Computed values

With PBEsol, we obtain for Sr2Ir2AlSi in P4mm a volume per atom of 22.9 Å3/atom. Calculations on WTiC2 in Amm2, no. 38 with PET-OMat-S (machine-learned potential) yield a volume per atom of 10.6 Å3/atom. Calculations on TaNbWCu3 in Pm with PET-OMat-S (machine-learned potential) yield a volume per atom of 14.7 Å3/atom. With rVV10, we obtain for Bi4S4ICl3 in P3m1 a volume per atom of 30.1 Å3/atom. Calculations on YSc5AlN7 in R3m, no. 160 (under uniaxial strain of -3% in the [1-100] direction) with r2SCAN+D3(BJ) yield a volume per atom of 11.1 Å3/atom. Calculations on SnSi3 in P-4m2, no. 115 (under an applied pressure of 2 GPa) with r2SCAN yield a volume per atom of 22.8 Å3/atom. Calculations on CsHgF in P4/nmm, no. 129 with SCAN yield a volume per atom of 29.1 Å3/atom. With rSCAN, we obtain for tetragonal KNbO3 (under uniaxial strain of -3% in the [001] direction) a volume per atom of 12.7 Å3/atom. Experimentally, unstrained KNbO3 (P4mm) has a volume of 12.98 Å³/atom (diffraction). With r2SCAN, we obtain for Be5Se2Te3 in I-4m2, no. 119 a volume per atom of 20.4 Å3/atom. Calculations on SrCd2PtPb in I4mm with PBEsol yield a volume per atom of 25.0 Å3/atom. With r2SCAN+D3(BJ), we obtain for ZnIn2Se4 in R3m a volume per atom of 26.1 Å3/atom. When ZnIn2Se4 (I-4) is measured, the volume is 26.60 Å³/atom (diffraction). Calculations on Hf2SnPtSe8 in P2/m, no. 10 (under uniaxial strain of +1.2% in the [100] direction) with rVV10 yield a volume per atom of 25.5 Å3/atom. Calculations on LaRu2Si2N in I4/mmm (+3% uniaxial strain along [110]) with r2SCAN yield a volume per atom of 16.2 Å3/atom. Calculations on K2ZnSe2 in Immm, no. 71 with SevenNet-l3i5 (machine-learned potential) yield a volume per atom of 29.3 Å3/atom. Calculations on Rb2HfF4Cl2 in C2/m, no. 12 with SevenNet-0 (machine-learned potential) yield a volume per atom of 23.4 Å3/atom. With TM, we obtain for ZrPdCuSn in F-43m, no. 216 a volume per atom of 17.0 Å3/atom. Calculations on YAu2Ga3 in P6/mmm, no. 191 with AM05 yield a volume per atom of 18.4 Å3/atom. Calculations on Nb5Cr in Cmmm, no. 65 with HSEsol yield a volume per atom of 16.4 Å3/atom. With PBEsol, we obtain for Ag3HF2 in P-3m1, no. 164 a volume per atom of 12.4 Å3/atom. Calculations on stannite CuZn2InS4 in I-42m with r2SCAN+D3(BJ) yield a volume per atom of 20.1 Å3/atom. With PET-OMAD-S (machine-learned potential), we obtain for Cs2SnCl2I2 in I4/mmm, no. 139 a volume per atom of 41.1 Å3/atom. With PBEsol, we obtain for Sc3GaAl3Ge2 in P-62m, no. 189 a volume per atom of 17.5 Å3/atom. Calculations on Mn4AlC in I422 with SevenNet-l3i5 (machine-learned potential) yield a volume per atom of 10.4 Å3/atom. Calculations on TlPdF3 in Pm-3m with PBEsol yield a volume per atom of 15.4 Å3/atom.